When Cu2La2O5 (space group Pbam) (+2.4% biaxial strain parallel to (001)) is calculated with LDA, the near-Fermi-level density of states (DOS, window half-width ≈ 0.4 eV) is 0.251 states/eV per atom.
We ran WC on Pt2FeTa (space group I4/mmm) (parallel spins) and found that its near-Fermi-level density of states (DOS, window half-width ≈ 0.4 eV) is 0.595 states/eV per atom, its spin polarization around the Fermi energy is -48.90 % and its largest single-site spin moment (m_max) is 2.447 μ_B.
When ZnPt2Fe (space group Pmmm) (magnetic moments in a 120° spiral) is calculated with AM05, the near-Fermi-level density of states (DOS, window half-width ≈ 0.4 eV) is 0.856 states/eV per atom, the largest single-site spin moment (m_max) is 2.945 μ_B and the total energy with respect to the ferromagnetically initialised state is 113.0 meV per Fe atom.
We ran HSE06+D3(BJ) on C6H8N8S8 (space group C2/m) (at 3 GPa) and found that its near-Fermi-level density of states (DOS, window half-width ≈ 0.4 eV) is 0.100 states/eV per atom.
When AlHf7C2N2 (space group Pmm2) (+3% biaxial strain parallel to (001)) is calculated with PBEsol, the near-Fermi-level density of states (DOS, window half-width ≈ 0.4 eV) is 0.500 states/eV per atom, the elastic strain energy is 33.01 meV per atom and the ⟨σ∥⟩ (tension positive) is 11.09 GPa.
We ran PBEsol on GaAl2Ru12 (space group I4/m) and found that its near-Fermi-level density of states (DOS, window half-width ≈ 0.4 eV) is 1.156 states/eV per atom.
We ran r²SCAN+SOC on AuPt9Mg2 (space group P4/mmm) and found that its near-Fermi-level density of states (DOS, window half-width ≈ 0.4 eV) is 0.743 states/eV per atom.
When Mo3Nb2Se10 (space group Cm) (-3.6% biaxial strain parallel to (001)) is calculated with r²SCAN+rVV10, the near-Fermi-level density of states (DOS, window half-width ≈ 0.4 eV) is 0.284 states/eV per atom, the elastic strain energy is 23.14 meV per atom and the ⟨σ∥⟩ (tension positive) is -5.359 GPa.
We ran r²SCAN+rVV10 on Sn3Mo2Se10 (space group C2/m) (remark: doubtful: the cells may differ in a second way, such as a distortion that only some of them made, so their differences needn't come from the stated change) and found that its near-Fermi-level density of states (DOS, window half-width ≈ 0.4 eV) is 0.418 states/eV per atom.
We ran r²SCAN on Pd2PuSi2 (space group I4/mmm) and found that its near-Fermi-level density of states (DOS, window half-width ≈ 0.4 eV) is 0.965 states/eV per atom and its largest single-site spin moment (m_max) is 4.976 μ_B.
When Re3TiS4Se4 (space group P3m1) is calculated with r²SCAN+D3(BJ), the near-Fermi-level density of states (DOS, window half-width ≈ 0.4 eV) is 0.732 states/eV per atom.
When Sn2S2TeSe (space group Pmc21) is calculated with r²SCAN+rVV10, the near-Fermi-level density of states (DOS, window half-width ≈ 0.4 eV) is 0.118 states/eV per atom.
When BiSnAu2 (space group Amm2) is calculated with optPBE-vdW (remark: doubtful), the near-Fermi-level density of states (DOS, window half-width ≈ 0.4 eV) is 0.410 states/eV per atom.
We ran HSEsol on Ga3Np (space group P4/mmm) (remark: not the ground state) and found that its near-Fermi-level density of states (DOS, window half-width ≈ 0.4 eV) is 0.628 states/eV per atom and its largest single-site spin moment (m_max) is 3.339 μ_B. In the lab, Ga3Np (Pm-3m) shows an ordered moment of 1.5 μB (for Np, Mössbauer spectroscopy).
When Mo3ZrS8 (space group Imm2) (-1% biaxial strain parallel to (010)) is calculated with rev-vdW-DF2 (remark: doubtful: the average over energy may be far from the value at the Fermi level itself, and can even change the other way), the near-Fermi-level density of states (DOS, window half-width ≈ 0.4 eV) is 0.308 states/eV per atom.
When C14 Cr2Ti (space group P63/mmc) (-3% biaxial strain parallel to (0001)) is calculated with MS1, the near-Fermi-level density of states (DOS, window half-width ≈ 0.4 eV) is 0.756 states/eV per atom, the elastic strain energy is 25.25 meV per atom and the ⟨σ∥⟩ (tension positive) is -9.692 GPa.